Computed values

Compound & Symmetry & Case & experiment & Method & Remark & Total magnetic moment per atom [Bohr magnetons per atom] \\
\hline
BaMnSO & P2$_{1}$/m & +2% biaxial strain in the (010) plane & - & PBEsol+U & - & 0.00 \\
K2NiF4-type Sr$_{2}$MnO$_{4}$ & - & -1.2% biaxial strain in the (100) plane & - & DFT (r2SCAN) & not the ground state & 0.43 \\
NbAg$_{2}$Cu & P4/mmm & on the lattice of NbRu2Cu & - & DFT (PBEsol) & - & 0.33 \\
Y$_{2}$TiNbGe$_{2}$ & P-4m2 & - & - & hybrid DFT (HSE06) & - & 0.10 \\
Mn2YBiO6 & R3 & - & - & DFT (r2SCAN) & - & 0.80 \\
In2MnZnF6 & Fm-3m & +1% biaxial strain in the (110) plane & - & r2SCAN+rVV10 & - & 0.50 \\
L12 Fe$_{3}$Pt & Pm-3m & -3% biaxial strain in the (111) plane & unstrained Fe0.75Pt0.25 (Pm-3m): saturation moment per atom = 2.15 μB & SCAN & - & 2.30 \\
Co2PdPt5 & I4/mmm & +1.2% uniaxial strain along [001] & - & LDA (VWN) & - & 0.70 \\
MgMnPt$_{4}$Au$_{2}$N$_{2}$ & I4/mmm & - & - & PBEsol+SOC & not the ground state & 0.36 \\
DyTi2Co2 & I4/mmm & +1.5% uniaxial strain along [100] & - & LDA+U & - & 1.04 \\
GdVO$_{4}$ & P4/nbm & - & - & MGGAC & - & 1.17 \\
Ni2CuIn & P4/mmm & on the lattice of Pd2CuIn & - & DFT-LDA & - & 0.00 \\
rhombohedral BiFeO$_{3}$ & - & -2% biaxial strain in the (0001) plane & BiFeO3 (perovskite): saturation moment per atom = 0.01 μB (in a saturating field, 5 K, weak ferromagnetism of canted antiferromagnet, epitaxial film, SQUID magnetometry) & LDA+U & - & 0.00 \\
BaMn$_{2}$Bi$_{2}$ & I4/mmm & at 0.5 GPa & - & r2SCAN+rVV10 & - & 0.00 \\
FeNbO4 & Pnc2 & - & - & hybrid DFT (HSE06) & not the ground state & 0.83 \\
IrPt$_{5}$Ni$_{3}$ & P31m & - & - & DFT (PBEsol) & - & 0.36 \\